crystal	space group	lab value	theory	remark	result
Al4Si2C5	R-3m, #166	-	r2SCAN	-	ΔEf -0.2 eV atom⁻¹
Li3Pd (110) surface	Fm-3m, #225	-	r2SCAN	-	workfunction 3.2 eV
400 °C-annealed GaAs with an AlAs content of 35% and zinc doping of 10^18.4 cm⁻³ (growth conditions: 800 °C, anion share 0.6, 10^−1 bar hydrogen)	-	-	HSE (33% exact exchange) defect energies in mass action	in holes, at the solubility limit	log₁₀(doping limit/cm⁻³) 19.67
ScNiSn	Pnma, #62	volume 18.03 Å³/atom (diffraction)	r2SCAN	-	V/N 18 A^3/atom
delafossite YCuO2	R-3m, #166	YCuO2 (phase not stated): optical gap 3.5 eV	HSE06	-	calculated band-gap energy 3.9 eV
calcium ferrate(IV)	Imma, #74	-	r2SCAN	-	ΔEf -2.3 eV atom⁻¹
CdZn25OS25	R3, #146	-	PBEsol	-	density 4.30 g/cm3
NV⁻ in 3C-SiC with cap Ge at (+1, +1, 0)% strain, 1.8% ¹³C and 1.6% ²⁹Si	-	-	VASP (PBE) and PyCCE	-	nuclear-spin quantum memories per color center 0.346; effective transverse relaxation time T2* 2.91 µs; spin–spin relaxation time T2 (Hahn echo) 1.85 ms
SrZnSi	P63/mmc, #194	-	r²SCAN, from the Fermi surface	-	mean free-carrier plasma frequency ωpl 1.77 eV
BaMg2Si2 (101) surface	I4/mmm, #139	-	PBE	-	γ_surf 0.8 J/m²
BaNb2O3(PO4)2	R32, #155	-	r2SCAN	-	ΔEf -2.9 eV atom⁻¹
F–Si(O)(O)–O–Si–NH2 dimers at +0.5% strain	-	-	PBE	-	steric and strain contribution to the energy 0.12 eV per dimer